Simulation summary

Measurements on unstrained NiWO4 (monoclinic wolframite, P2/c) find a highest zone-centre phonon of 892 cm⁻¹ (single crystal, 300 K, polarized Raman scattering). According to SevenNet-0 (machine-learned potential), wolframite nickel tungstate (under biaxial strain of +2% in the (001) plane) (remark: not the ground state; without LO-TO splitting) has a highest Γ-point phonon frequency of 815 cm⁻¹.
According to MACE-MPA-0 (machine-learned potential), B3AlP2Sb2 in #156 (remark: without LO-TO splitting) has a highest Γ-point phonon frequency of 510 cm⁻¹.
At the optB88-vdW level, ZrCuAl2 in P4/mmm (remark: without LO-TO splitting) shows a highest Γ-point phonon frequency of 324 cm⁻¹.
According to DFT (PBEsol), Pd8Mn in #139 (remark: without LO-TO splitting) has a highest Γ-point phonon frequency of 211 cm⁻¹.
At the DFT (PBEsol) level, Ni5Ti in #65 (remark: without LO-TO splitting) shows a highest Γ-point phonon frequency of 282 cm⁻¹.
According to vdW-DF-cx, AlGaCu2Se4 in #121 (remark: without LO-TO splitting) has a highest Γ-point phonon frequency of 362 cm⁻¹.
According to PET-OMat-S+D3(BJ) (machine-learned potential), Ga4Te3Se in #6 (remark: without LO-TO splitting) has a highest Γ-point phonon frequency of 281 cm⁻¹.
According to DFT (PBEsol), aluminum niobate (AlNbO4) in #14 (using the ScNbO4 cell parameters) (remark: without LO-TO splitting) has a highest Γ-point phonon frequency of 730 cm⁻¹.
At the DFT (PBEsol) level, Ta2Nb2TiN5 in #156 (remark: without LO-TO splitting) shows a highest Γ-point phonon frequency of 635 cm⁻¹.
At the DFT (PBEsol) level, Ba2BiNbO6 in C2/m (-0.8% uniaxial strain along [001]) (remark: without LO-TO splitting) shows a highest Γ-point phonon frequency of 741 cm⁻¹.
At the DFT (PBEsol) level, SnPb2Se2Te in #164 (+4.5% (10-10) biaxial strain, out-of-plane dimension fixed) (remark: without LO-TO splitting) shows a highest Γ-point phonon frequency of 127 cm⁻¹.
At the DFT (LDA) level, Ge4Si3C in #156 (remark: without LO-TO splitting) shows a highest Γ-point phonon frequency of 636 cm⁻¹.